Simulation summary

According to r2SCAN+rVV10, NdTa3O9 in P21/m has a cell volume per atom of 11.9 Å3/atom. In experiments on NdTa3O9 (P21/m), the volume is 12.79 Å³/atom (diffraction).

According to hybrid DFT (HSE06), Li3NbS4 in P-43m has a cell volume per atom of 28.1 Å3/atom.

According to DFT (r2SCAN), SrCaZn in Pnma has a cell volume per atom of 34.2 Å3/atom.

At the DFT (r2SCAN) level, Er4Os7Ge6 in Im-3m shows a cell volume per atom of 16.7 Å3/atom.

At the r2SCAN+rVV10 level, rock-salt calcium oxide in Fm-3m shows a cell volume per atom of 13.7 Å3/atom. Measurements on it find a volume of 13.92 Å³/atom (298 K, diffraction).

At the r2SCAN+D4 level, TiSeBr in P21/m shows a cell volume per atom of 24.0 Å3/atom.

According to DFT (r2SCAN), LiSrCd4 in P-6m2 has a cell volume per atom of 24.3 Å3/atom.

At the DFT (r2SCAN) level, CsMgPO4 in Pnma shows a cell volume per atom of 17.1 Å3/atom. Experiment gives CsMgPO4 (Pnma) a volume of 17.02 Å³/atom (293 K, diffraction).

According to DFT (r2SCAN), double perovskite Ba2InSbO6 has a cell volume per atom of 14.2 Å3/atom.

According to DFT (r2SCAN), Cd2Sn3O8 in P4332 has a cell volume per atom of 14.3 Å3/atom.

At the DFT (r2SCAN) level, Ni3PtGa4 in R3 shows a cell volume per atom of 13.0 Å3/atom.

At the DFT (r2SCAN) level, HfAs in Fm-3m shows a cell volume per atom of 19.7 Å3/atom.

At the DFT (r2SCAN) level, MgNi4O6 in Cmcm shows a cell volume per atom of 9.1 Å3/atom.

At the DFT (r2SCAN) level, Ti2VC3 in Immm shows a cell volume per atom of 9.7 Å3/atom.

At the DFT (r2SCAN) level, TbAgOSe in P4/nmm shows a cell volume per atom of 18.4 Å3/atom.

At the DFT (r2SCAN) level, SrSiO3 in P-1 shows a cell volume per atom of 14.9 Å3/atom. Experiment gives SrSiO3 (C2/c) a volume of 14.87 Å³/atom (293 K, diffraction).

At the r2SCAN+rVV10 level, Hg2CdTe2S in Imm2 shows a cell volume per atom of 31.4 Å3/atom.

At the DFT (r2SCAN) level, ZrTaC2 in R-3m shows a cell volume per atom of 12.0 Å3/atom.

At the r2SCAN+rVV10 level, rock-salt yttrium monotelluride in Fm-3m (no spin) shows a cell volume per atom of 29.0 Å3/atom. In experiments on YTe (Fm-3m), the volume is 28.30 Å³/atom (diffraction).

According to DFT (r2SCAN), NaBeSb in P63/mmc has a cell volume per atom of 23.1 Å3/atom. When NaBeSb (P63/mmc) is measured, the volume is 23.10 Å³/atom (diffraction).

According to HSE06+D3, AlSe in R3m has a cell volume per atom of 23.9 Å3/atom.

At the DFT (PBEsol) level, gallium(III) telluride in Cc shows a cell volume per atom of 30.5 Å3/atom.

According to r2SCAN+rVV10, ZnAlON in Pmc21 has a cell volume per atom of 11.0 Å3/atom.

At the DFT (r2SCAN) level, Y3As2Te in Immm shows a cell volume per atom of 26.2 Å3/atom.

According to r2SCAN+rVV10, sulvanite Cu3NbTe4 in P-43m has a cell volume per atom of 25.8 Å3/atom.

According to hybrid DFT (HSE06), ordered Sn0.5Ge0.5O2 in P21/c has a cell volume per atom of 10.6 Å3/atom.

According to hybrid DFT (HSE06), Ca2ZrTiGe2O10 in P-1 has a cell volume per atom of 12.7 Å3/atom.

At the r2SCANh level, SrNb6O16 in Amm2 shows a cell volume per atom of 12.8 Å3/atom.

According to DFT (r2SCAN), Hf4NiIr in I422 has a cell volume per atom of 18.8 Å3/atom.

According to DFT (r2SCAN), Gd7Ni2Te2 in Imm2 has a cell volume per atom of 27.4 Å3/atom.

According to r2SCAN+rVV10, bismuth sulfide in P21/c has a cell volume per atom of 25.6 Å3/atom. In experiments on Bi2S3 (Pnma), the volume is 25.11 Å³/atom (diffraction).

According to DFT (r2SCAN), SrRh2Ga3 in Cmcm has a cell volume per atom of 18.7 Å3/atom.